First-principles data

| Compound | Symmetry | experiment | Functional | Remark | Result |
|---|---|---|---|---|---|
| orthorhombic CuGeO3 | Pmma | a = 4.796, b = 8.466, c = 2.94 Å (orthorhombic, paramagnetic undimerized, 295 K, Pbmm setting, X-ray and neutron powder diffraction, on the paper's own axes) | RPBE | it relaxed far from the starting structure | lattice parameter along the a axis 10.062 Å; lattice parameter b 3.008 Å; lattice constant c 6.015 Å |
| rock-salt CaSe | - | a = 5.92 Å (cF8) | vdW-DF2 | - | lattice parameter along the a axis 6.049 Å |
| Sn2BaS5 | Pccn, #56 | a = 6.674, b = 10.607, c = 11.394 Å (293 K, diffraction, on the paper's own axes) | r2SCAN0 | - | lattice parameter along the a axis 6.673 Å; lattice parameter b 10.663 Å; lattice constant c 11.597 Å |
| CsCl-type PdSc | - | a = 3.283 Å (experimental lattice constant quoted from earlier work) | optB86b-vdW | - | lattice parameter along the a axis 3.283 Å |
| NiLuSi3 | Cmmm, #65 | - | revPBE | - | lattice parameter along the a axis 3.919 Å; lattice parameter b 20.994 Å; lattice constant c 3.923 Å |
| HgBaSe2 | Pmc2_1, #26 | a = 4.358, b = 14.881, c = 7.59 Å (153 K, diffraction, on the paper's own axes) | HSE06+D3 | - | lattice parameter along the a axis 4.304 Å; lattice parameter b 14.733 Å; lattice constant c 7.521 Å |
| CsSc(SeO3)2 | Pnma | a = 17.48, b = 5.604, c = 6.992 Å (298 K, diffraction, on the paper's own axes) | BEEF-vdW | - | lattice parameter along the a axis 18.035 Å; lattice parameter b 5.713 Å; lattice constant c 7.220 Å |
| AuCu3-type Pt3Tm | - | a = 4.042 Å (ordered Cu3Au type) | vdW-DF3-opt2 | - | lattice parameter along the a axis 4.059 Å |
| AlB2-type CrB2 | - | a = 2.969, c = 3.066 Å (θ, AlB2 type) | r2SCAN0 | - | lattice parameter along the a axis 2.981 Å; lattice constant c 3.100 Å |
| Mg7Si4O14(OH)2 | C2 | - | revTPSS | - | lattice parameter along the a axis 10.244 Å; lattice parameter b 11.645 Å; lattice constant c 5.691 Å; β angle 126.48 degrees |
| face-centered cubic Ir | - | a = 3.839 Å (293 K) | RPBE | - | lattice parameter along the a axis 3.886 Å |
| AlPd2 | Pnma, #62 | - | BEEF-vdW | - | lattice parameter along the a axis 5.513 Å; lattice parameter b 4.132 Å; lattice constant c 7.900 Å |
| ZnCs2Ge3Se8 | P2_12_12_1, #19 | a = 7.576, b = 12.619, c = 17.654 Å (293 K, diffraction, on the paper's own axes) | MS2 | - | lattice parameter along the a axis 7.624 Å; lattice parameter b 13.253 Å; lattice constant c 17.758 Å |
| beta-pyrochlore Os2CsO6 | - | a = 10.148 Å (beta-pyrochlore, cubic, 300 K, powder XRD) | r2SCAN+D4 | - | lattice parameter along the a axis 10.139 Å |
| TiEuO3 | Pm-3m, #221 | a = 3.908 Å (295 K, laboratory powder XRD) | r2SCAN+rVV10 | - | lattice parameter along the a axis 3.888 Å |
| MnP-type PtGe | Pnma, #62 | a = 5.719, b = 3.697, c = 6.084 Å (diffraction, on the paper's own axes) | hybrid DFT (HSE06) | - | lattice parameter along the a axis 5.793 Å; lattice parameter b 3.668 Å; lattice constant c 6.124 Å |
| CuFeS2 | I-42d | a = 5.289, c = 10.422 Å (diffraction) | vdW-DF2 | - | lattice parameter along the a axis 5.426 Å; lattice constant c 10.689 Å |
| tetragonal AuCsCl3 perovskite | I4/mmm, #139 | a = 7.49, c = 10.87 Å (tetragonal perovskite superlattice) | DFT (PBE) | - | lattice parameter along the a axis 7.632 Å; lattice constant c 11.304 Å |
| CsCl-type IrSc | - | a = 3.205 Å (CsCl type) | PBE0 | - | lattice parameter along the a axis 3.205 Å |
| bixbyite In2O3 | Ia-3 | a = 10.117 Å (cubic bixbyite, single crystal, flux-grown) | DFT (r2SCAN) | - | lattice parameter along the a axis 10.158 Å |
| spinel CoCr2O4 | Fd-3m | a = 8.332 Å (spinel, X-ray diffraction) | r2SCAN0 | - | lattice parameter along the a axis 8.305 Å |
| Ba3GeS5 | Pnma, #62 | a = 12.053, b = 9.55, c = 8.598 Å (296 K, diffraction, on the paper's own axes) | vdW-DF3-opt2 | - | lattice parameter along the a axis 11.930 Å; lattice parameter b 9.551 Å; lattice constant c 8.565 Å |
| β-AgI | P63mc | a = 4.58, c = 7.49 Å (wurtzite, 93 K) | DFT (r2SCAN) | - | lattice parameter along the a axis 4.650 Å; lattice constant c 7.594 Å |
| Ag2Lu | I4/mmm, #139 | a = 3.628, c = 9.113 Å (MoSi2 type) | DFT (LDA) | - | lattice parameter along the a axis 3.558 Å; lattice constant c 8.878 Å |